compound	space group	case	functional	remark	calculated electronic band gap [eV]	observed
Ge2SiN4	P21/m	(010) surface, 6.0 Å film	HSE06@PBE	-	2.59	-
In4Te2SeS	Cm	atomically thin sheet, 1 monolayer	LDA	-	0.95	-
Al2GaInN4	Pm	-	PBE	-	1.58	-
aluminum orthotantalate	C2/m	-	PBE0@PBE	-	6.72	-
AlGaO3	R-3	-	HSE06	-	5.94	AlGaO3 (alloy, R-3c): band gap = 6.45 eV (film, XPS energy-loss onset)
NiRbKO2	Cmcm	-	HSE06	-	3.79	-
HfSSe	P3m1	atomically thin sheet, 1 monolayer	LDA (VWN)	-	0.59	-
α-germanium(II) selenide	Pnma	-	GLLB-SC	-	1.25	band gap = 1.0 eV (single crystal, optical absorption)
Cd2AsPSe6	R3	atomically thin sheet, 2L	HSE06@PBE	-	1.79	-
PbSi2Ge3	P3m1	-	PBE	-	0.00	-
lonsdaleite elemental silicon	-	(10-10)-oriented surface, 10.0-Å-thick slab passivated with hydrogen	PBE0@PBE	doubtful: differences from other cells or methods may come from unequal k-meshes, smearings or other settings	2.17	bulk Si (4-layer polytype, P63/mmc): band gap = 1.2 eV (optical transmission)
germanium	Cmcm	(001)-oriented surface, 13.2-Å-thick slab passivated with hydrogen	r2SCAN	doubtful: the k-points may have missed a band edge, or a crossing of bands	0.60	-
W3MoSe2Te6	-	atomically thin sheet	PBEsol	-	0.00	-
Al4As2PSb	Cm	-	RPBE+D3(BJ)	-	1.00	-
InGa2AlAsN3	Cm	-	LDA	-	0.00	-
tungsten(IV) telluride	R3m	-	LDA	-	0.86	WTe2 (1T', 6-layer polytype): band gap = 0.06 eV (quantum spin Hall monolayer on bilayer graphene/6H-SiC, scanning tunneling spectroscopy)
chalcopyrite CuAlS2	I-42d	-	HSE06	-	3.12	band gap = 3.4 eV
TaNO	C2/m	(001) surface, 12.8 Å film	rev-vdW-DF2	-	1.69	bulk TaNO (C2/m): optical gap = 2.15 eV (roughly, at an unstated temperature)
PbMg	Pmma	(001)-oriented surface, film thickness 10.7 Å	PBE	-	0.00	-
AlGa2As3	Imm2	-	r2SCAN	-	1.45	-
WTaS2Se2	Pm	atomically thin sheet, 1 monolayer	PBE+D3(BJ)	-	0.00	-
AgCa	Cmcm	(010)-oriented surface, film thickness 5.7 Å	PW91	-	0.00	-
SnSiO4	C2221	-	PBE0@PBE	-	5.53	-
GaBi2SbTe6	Cm	-	PBEsol+D3	-	0.00	-